- SrSc₃As₃ (Cmcm): r2SCAN crystallographic density Dx 4.51 g cm⁻³, energy above the lowest-energy combination of other phases 161 meV per atom, E_coh per atom 4.47 eV atom⁻¹, Fermi-level density of states 0.60 per eV per atom
- MoPO₄ (Cmcm): r2SCAN+U spin-spiral energy gain over the lowest collinear state 0.0 meV per magnetic atom, spin-spiral rotation angle per unit length 0 ° per nm, angular deviation δθ from collinearity for the nearest twisted spin pair in the magnetic spiral 0.00 °
- NiSc₂Se₅ (Cm): r2SCAN+rVV10 (remark: the magnetic order is undecided) maximum local magnetic moment 0.62 μ_B, saturation magnetization 0.02 T, absolute spin polarisation at the Fermi level 47 %, lowest energy among non-FM spin configurations, referenced to FM 0.0 meV per magnetic atom
- SrCdI₄ (Cmcm): r2SCAN+rVV10 V/N 43.6 Å^3/atom
- MnSc₂HfSe₆ (R3): r2SCAN+rVV10 V/N 23.6 Å^3/atom
- Li₄Ba₄BeB₂₉ (P4mm): r2SCAN formation energy per atom -0.37 eV atom⁻¹
- Ba₃PbPo₃Te (Pm3̄m): HSE06 with spin-orbit coupling SOC-induced band gap narrowing (HSE06) 1.46 eV
- ZrWMoO7 (P21): r2SCAN+rVV10 crystallographic density Dx 6.81 g cm⁻³, energy above the lowest-energy combination of other phases 32 meV per atom, E_coh per atom 6.72 eV atom⁻¹, Fermi-level density of states 0.06 per eV per atom
- Ca₃Al₂As₄ (Pnnm): r2SCAN+rVV10 crystallographic density Dx 3.69 g cm⁻³, energy above the lowest-energy combination of other phases -28 meV per atom, E_coh per atom 4.09 eV atom⁻¹ [experiment: Ca3Al2As4 (C2/c): density = 3.71 g/cm³ (X-ray density, X-ray diffraction)]
- CaCuCoF₇ (Imma): r2SCAN+U largest altermagnetic splitting between spin-up and spin-down bands 0.42 eV, average altermagnetic spin splitting 0.104 eV, E(lowest non-altermagnetic order) − E(lowest altermagnetic order) 1.1 meV per magnetic atom
- CuPtSe₂ (P4₂/mmc): r2SCAN+rVV10 crystallographic density Dx 8.38 g cm⁻³, energy above the lowest-energy combination of other phases 94 meV per atom, E_coh per atom 4.16 eV atom⁻¹, Fermi-level density of states 0.38 per eV per atom
- FeIr₄Al₃ (P4/mmm): r2SCAN maximum local magnetic moment 3.40 μ_B, saturation magnetization 0.47 T, absolute spin polarisation at the Fermi level 32 %, lowest energy among non-FM spin configurations, referenced to FM 20 meV per magnetic atom
- Cs10CrO5(N3)5F (P1), (-121) surface, no spin: r2SCAN+rVV10 (remark: perhaps lowered by a distortion) E_surf 0.25 J/m^2
- Tl₃LuCd₄Zn₆Mn₂Sc₂S₁₈ (P2/m): r2SCAN maximum local magnetic moment 4.15 μ_B, saturation magnetization 0.00 T, lowest energy among non-FM spin configurations, referenced to FM -114 meV per magnetic atom
- Zr₃NbNi₂ (Fd3̄m): r2SCAN V/N 17.8 Å^3/atom
- La₂SiN₂S₂ (P2₁/c): r2SCAN+rVV10 crystallographic density Dx 4.63 g cm⁻³, energy above the lowest-energy combination of other phases 161 meV per atom, E_coh per atom 6.04 eV atom⁻¹
- Sr₂TiVN₄ (P4/nmm), double counting: fixed, bands: r2scan, kelvin: 600: r2SCAN+DMFT at 600 K with a fixed double counting DMFT magnetic-ion character of the band-edge states (lesser of the two edge values, 0 if there is no gap or a broad band defines it) 0.00 %
- GaTiN2 (P3m1): r2SCAN formation energy per atom -1.23 eV atom⁻¹
- alpha-quartz SiO₂ (P3₂21): diffusion Monte Carlo on cohesion (with LDA's fixed nodes) DMC cohesive energy 6.50 eV atom⁻¹ [experiment: cohesive energy = 1859 kJ/mol (α-quartz, 298 K, enthalpy of atomisation from thermochemical data)]
- CoTa₂O₇ (I4̄m2), double counting: following, bands: r2scan, kelvin: 600: r2SCAN+DMFT at 600 K, paramagnetic Eg (DMFT, paramagnetic) 0.0 eV, long-time local moment from DMFT 0.83 μ_B, instantaneous on-site magnetic moment m_inst (DMFT) 1.53 μ_B
- HgMn₄Te₄ (P4/nmm): HSE06 calculated electronic band gap 1.03 eV
- TiIn₂Sn (Pbam): r2SCAN maximum local magnetic moment 0.77 μ_B, lowest energy among non-FM spin configurations, referenced to FM -10 meV per magnetic atom
- Sn₂VO₄ (P4₂/mbc): HSE06 calculated minimum direct band gap 1.52 eV
- TiNi6Si (P4/mmm): OFR2 formation energy per atom -0.47 eV atom⁻¹
- SnWO₄ (Pnna): HSE06 V/N 13.9 Å^3/atom [experiment: volume = 13.65 Å³/atom (diffraction)]
- Ba₂MnF₇ (P2₁/c): r2SCAN+U formation energy per atom -3.67 eV atom⁻¹
- HgGa2S2 (P3m1): r2SCAN+rVV10 V/N 23.2 Å^3/atom
- LiMnTe₂ (Fd3̄m): r2SCAN formation energy per atom -0.70 eV atom⁻¹
- Mn₄Al₂B₄PoO₁₂ (I4̄2m): r2SCAN+U elastic shear modulus 56 GPa, Young's modulus (Y) 148 GPa
- Ca₅CAs₂ (Pbam): r2SCAN+rVV10 V/N 25.2 Å^3/atom
- Ta₂VN₅ (P2₁/m): r2SCAN total magnetic moment per atom 0.00 μB/atom
- InPaO₄ (P2₁2₁2): r2SCAN ε_elec from r2SCAN 4.62